DFT results

crystal & space group & theory & cell volume per atom [Å³ per atom] & experiment \\
\hline
C4H3Cl4O4Rb & P-1 & r2SCAN+rVV10 & 15.2 & volume 16.44 Å³/atom (295 K, diffraction) \\
KTi3Bi5 & P6/mmm, no. 191 & r2SCAN+rVV10 & 29.1 & - \\
silicon pyrophosphate & P21/c, no. 14 & r²SCAN & 9.4 & SiP2O7 (P63): volume 11.48 Å³/atom (diffraction) \\
Ti5NiIr4 & P4/mmm, no. 123 & r²SCAN & 14.6 & - \\
Rb4MgBr6 & R-3c & r2SCAN+rVV10 & 34.9 & - \\
Ca6ZnAl & I4/mmm & r²SCAN & 33.9 & - \\
Sc4CBi2 & I4/mmm, no. 139 & r²SCAN & 21.9 & - \\
Rb2GaWF6 & Fm-3m & r2SCAN+U & 18.4 & - \\
Ta4GaGeC2 & P-6m2, no. 187 & r²SCAN & 14.2 & - \\
La2Ir2Si2C & C2/m, no. 12 & r²SCAN & 19.1 & - \\
Na2Li2RhO4 & C2/m, no. 12 & r²SCAN & 11.0 & - \\
RbAgCrTe3 & P21/m, no. 11 & r2SCAN+rVV10 & 29.8 & - \\
TbFe5P3 & Pnma & r²SCAN & 13.3 & - \\
SrPt3In6 & P21/m, no. 11 & r²SCAN & 23.4 & - \\
Zn2FeRh3O8 & R-3m, no. 166 & r2SCAN+U & 10.9 & - \\
Cs2NaInBi2 & Ibam, no. 72 & r2SCAN+rVV10 & 40.5 & - \\
ordered YGa0.2Al0.8 & P4/mmm, no. 123 & r²SCAN & 23.2 & - \\
Cs4Ce3ThTe8 & R-3m, no. 166 & r2SCAN+rVV10 & 41.8 & - \\
TlSr2Nb3O10 & P4/mmm, no. 123 & r²SCAN & 14.7 & - \\
C10H10N4O6 & Fdd2 & r2SCAN+rVV10 & 9.2 & - \\
Na2AgCrBr6 & R3, no. 146 & r2SCAN+U+rVV10 & 26.4 & - \\
RaMnSbF & P4/nmm, no. 129 & r2SCAN+rVV10 & 25.6 & - \\
double perovskite Cs2AgAsBr6 & - & r2SCAN+rVV10 & 32.0 & - \\
Ca6AuIn2 & P42/mnm, no. 136 & r²SCAN & 31.1 & - \\
Y2CoSi3 & Fmmm & r²SCAN & 18.4 & - \\
Rb3La2PuO6 & C2/m, no. 12 & r2SCAN+U & 19.4 & - \\
Sc4BBr2Cl3 & C2/m, no. 12 & r²SCAN & 21.8 & - \\
Hf2Ni3 & I4/mmm & r²SCAN & 14.7 & - \\
ZnPu2F8 & C2/m, no. 12 & r²SCAN & 14.6 & - \\
ZrPt2Zn2 & P21/m, no. 11 & r²SCAN & 15.8 & - \\
SrRh & Pnma, no. 62 & r²SCAN & 27.4 & - \\
FeSb3(PO4)4 & Pm & r2SCAN+U & 13.4 & - \\